Calculated properties

* NbO2 (space group P2_1/c): HSE06 volume 12 Å3/atom [lab value: NbO2 (I41/a): volume 11.68 Å³/atom (diffraction)]
* Bi2TeI (space group R-3m): SevenNet-l3i5+D3(BJ) (machine-learned potential) volume 37 Å3/atom